Simulation summary

HSE06 hybrid DFT predicts that a neutral Pd vacancy (13-fold site) in La2Rh2Pd4B [P4/mmm] (36-atom cell) has an electronic density of states near the Fermi level (within about 0.4 eV) of 0.158 states/eV per atom.

BEEF-vdW predicts that hcp rhodium metal [P63/mmc, hexagonal] has an electronic density of states near the Fermi level (within about 0.4 eV) of 1.715 states/eV per atom.

r2SCAN meta-GGA gives monoclinic W9Sn2Pt16 [C2, monoclinic] (far pair) an electronic density of states near the Fermi level (within about 0.4 eV) of 0.583 states/eV per atom and a pair association energy (negative favors association) of 0.192 eV.

r2SCAN+rVV10 gives a neutral nickel-site vacancy (VNi) in orthorhombic NiAg2Cu5 [Pmmm, orthorhombic] (32-atom cell) an electronic density of states near the Fermi level (within about 0.4 eV) of 0.387 states/eV per atom.

HSE06 hybrid DFT predicts that chromium at the iron position (CrFe) in α-iron disilicide (1 in 8) has an electronic density of states near the Fermi level (within about 0.4 eV) of 0.117 states/eV per atom.

r2SCAN+rVV10 predicts that nickel at the zinc position (NiZn) (14-fold site) in monoclinic LaPd4Zn8 [C2/m, monoclinic] (1 in 16) has an electronic density of states near the Fermi level (within about 0.4 eV) of 0.420 states/eV per atom.

DFT (PBEsol) gives a neutral Zn vacancy in Sc4IrPt2Zn [R-3m] (32-atom cell) an electronic density of states near the Fermi level (within about 0.4 eV) of 0.568 states/eV per atom.

r2SCAN meta-GGA predicts that hexagonal cesium cobalt trichloride [P63/mmc, hexagonal] has an electronic density of states near the Fermi level (within about 0.4 eV) of 0.154 states/eV per atom, a spin polarization ratio near the Fermi energy of -92.96 % and a maximum local spin moment of 2.587 μB. Experiment gives it an ordered moment of 3.11 μB (single crystal, for Co, neutron diffraction).

OFR2 predicts that fluorite-type PtIn2 has an electronic density of states near the Fermi level (within about 0.4 eV) of 0.420 states/eV per atom.

DFT-LDA gives platinum at the tin position (PtSn) in alpha-tin monoxide [P4/nmm, tetragonal] (1 in 16) an electronic density of states near the Fermi level (within about 0.4 eV) of 0.046 states/eV per atom.

r2SCAN+SOC predicts that a neutral palladium-site vacancy (VPd) (site 5 of 7) in orthorhombic Pd14CuBi [Amm2, orthorhombic] (32-atom cell) has an electronic density of states near the Fermi level (within about 0.4 eV) of 1.258 states/eV per atom.

BEEF-vdW gives Y6ZnTe2 [P-62m] an electronic density of states near the Fermi level (within about 0.4 eV) of 1.268 states/eV per atom.